Computed values

At the DFT-r2SCAN level, intermetallic Ba3Rh3Sn in Cmcm, #63 (remark: metallic, and in good metals electrons carry most of the heat) shows a bulk-to-shear modulus ratio of 2.64, a speed of sound (longitudinal) of 3.21 km s⁻¹, a shear-wave speed c_s of 1.61 km s⁻¹, an average acoustic velocity of 1.81 km s⁻¹, a θ_D of 178 K and a minimum phonon thermal conductivity of 0.39 W/(m·K).

According to DFT-r2SCAN, Y2Cu2Si3 (yttrium copper silicide) in Cmcm, #63 (remark: metallic, and in good metals electrons carry most of the heat) has a bulk-to-shear modulus ratio of 1.41, a speed of sound (longitudinal) of 6.38 km s⁻¹, a shear-wave speed c_s of 3.85 km s⁻¹, an average acoustic velocity of 4.26 km s⁻¹, a θ_D of 491 K and a minimum phonon thermal conductivity of 1.2 W/(m·K).

According to DFT-r2SCAN, corundum-type Mg4Ta2O9 in P-3c1 has a bulk-to-shear modulus ratio of 1.90, a speed of sound (longitudinal) of 6.69 km s⁻¹, a shear-wave speed c_s of 3.72 km s⁻¹, an average acoustic velocity of 4.14 km s⁻¹, a θ_D of 559 K and a minimum phonon thermal conductivity of 1.6 W/(m·K).

At the DFT-r2SCAN level, Sc2Fe2Ga2C (scandium iron gallium carbide) in C2/m, #12 (remark: metallic, and in good metals electrons carry most of the heat) shows a bulk-to-shear modulus ratio of 1.74, a speed of sound (longitudinal) of 5.87 km s⁻¹, a shear-wave speed c_s of 3.35 km s⁻¹, an average acoustic velocity of 3.72 km s⁻¹, a θ_D of 450 K and a minimum phonon thermal conductivity of 1.2 W/(m·K).

According to DFT-r2SCAN, intermetallic Pd3Ga in I4/mcm, #140 (remark: metallic, and in good metals electrons carry most of the heat) has a bulk-to-shear modulus ratio of 3.98, a speed of sound (longitudinal) of 4.54 km s⁻¹, a shear-wave speed c_s of 1.97 km s⁻¹, an average acoustic velocity of 2.23 km s⁻¹, a θ_D of 270 K and a minimum phonon thermal conductivity of 0.78 W/(m·K).

At the DFT-r2SCAN level, intermetallic Ca2MgPt2Ga3 in Cm, #8 (remark: metallic, and in good metals electrons carry most of the heat) shows a bulk-to-shear modulus ratio of 2.09, a speed of sound (longitudinal) of 3.80 km s⁻¹, a shear-wave speed c_s of 2.05 km s⁻¹, an average acoustic velocity of 2.29 km s⁻¹, a θ_D of 251 K and a minimum phonon thermal conductivity of 0.60 W/(m·K).

According to DFT-r2SCAN, BaCu5AuP2 in P4/mmm (remark: metallic, and in good metals electrons carry most of the heat) has a bulk-to-shear modulus ratio of 2.85, a speed of sound (longitudinal) of 3.86 km s⁻¹, a shear-wave speed c_s of 1.89 km s⁻¹, an average acoustic velocity of 2.12 km s⁻¹, a θ_D of 247 K and a minimum phonon thermal conductivity of 0.65 W/(m·K).

According to r2SCAN+U, Ba3Hf2VO9 (barium hafnium vanadium oxide) in C2/m, #12 has a bulk-to-shear modulus ratio of 1.56, a speed of sound (longitudinal) of 6.33 km s⁻¹, a shear-wave speed c_s of 3.72 km s⁻¹, an average acoustic velocity of 4.12 km s⁻¹, a θ_D of 512 K and a minimum phonon thermal conductivity of 1.3 W/(m·K).

According to DFT-r2SCAN, GdCrB4 (gadolinium chromium boride) in Pbam, #55 (remark: metallic, and in good metals electrons carry most of the heat) has a bulk-to-shear modulus ratio of 0.96, a speed of sound (longitudinal) of 8.24 km s⁻¹, a shear-wave speed c_s of 5.44 km s⁻¹, an average acoustic velocity of 5.95 km s⁻¹, a θ_D of 822 K and a minimum phonon thermal conductivity of 2.3 W/(m·K).

At the DFT-r2SCAN level, Na2CoSe2 (sodium cobalt selenide) in Ibam, #72 shows a bulk-to-shear modulus ratio of 2.38, a speed of sound (longitudinal) of 3.58 km s⁻¹, a shear-wave speed c_s of 1.86 km s⁻¹, an average acoustic velocity of 2.08 km s⁻¹, a θ_D of 218 K and a minimum phonon thermal conductivity of 0.50 W/(m·K).

According to r2SCAN+U, MgCoFe4O8 (magnesium cobalt iron oxide) in R3m, #160 has a bulk-to-shear modulus ratio of 2.39, a speed of sound (longitudinal) of 7.65 km s⁻¹, a shear-wave speed c_s of 3.97 km s⁻¹, an average acoustic velocity of 4.44 km s⁻¹, a θ_D of 601 K and a minimum phonon thermal conductivity of 1.8 W/(m·K).

According to DFT-r2SCAN, Ti20Si12C in P2/m, #10 (remark: metallic, and in good metals electrons carry most of the heat) has a bulk-to-shear modulus ratio of 1.41, a speed of sound (longitudinal) of 8.25 km s⁻¹, a shear-wave speed c_s of 4.99 km s⁻¹, an average acoustic velocity of 5.51 km s⁻¹, a θ_D of 667 K and a minimum phonon thermal conductivity of 1.7 W/(m·K).

In the lab, SiO2 (C2/c) shows a mean speed of sound of 5.042 km/s (measured elastic constants). In the lab, SiO2 (amorphous, fused quartz) shows a transverse speed of sound of 3764 m/s. In the lab, SiO2 (amorphous, vitreous silica) shows a longitudinal speed of sound of 5850 m/s (ultrasonics). In the lab, SiO2 (phase not stated) shows a Debye temperature of 586 K (single crystal). According to DFT-r2SCAN, SiO2 in Fd-3m has a bulk-to-shear modulus ratio of 2.73, a speed of sound (longitudinal) of 10.9 km s⁻¹, a shear-wave speed c_s of 5.41 km s⁻¹, an average acoustic velocity of 6.08 km s⁻¹, a θ_D of 705 K and a minimum phonon thermal conductivity of 1.8 W/(m·K).

According to DFT-r2SCAN, InGeNbO6 in P4_2nm, #102 has a bulk-to-shear modulus ratio of 2.19, a speed of sound (longitudinal) of 7.55 km s⁻¹, a shear-wave speed c_s of 4.02 km s⁻¹, an average acoustic velocity of 4.50 km s⁻¹, a θ_D of 597 K and a minimum phonon thermal conductivity of 1.7 W/(m·K).

According to DFT-r2SCAN, Y3Rh2Si2 (yttrium rhodium silicide) in Pbcm, #57 (remark: metallic, and in good metals electrons carry most of the heat) has a bulk-to-shear modulus ratio of 2.20, a speed of sound (longitudinal) of 5.14 km s⁻¹, a shear-wave speed c_s of 2.73 km s⁻¹, an average acoustic velocity of 3.05 km s⁻¹, a θ_D of 333 K and a minimum phonon thermal conductivity of 0.79 W/(m·K).

At the DFT-r2SCAN level, RuPtP (ruthenium platinum phosphide) in Pnma, #62 (remark: metallic, and in good metals electrons carry most of the heat) shows a bulk-to-shear modulus ratio of 2.94, a speed of sound (longitudinal) of 5.26 km s⁻¹, a shear-wave speed c_s of 2.54 km s⁻¹, an average acoustic velocity of 2.86 km s⁻¹, a θ_D of 349 K and a minimum phonon thermal conductivity of 0.97 W/(m·K).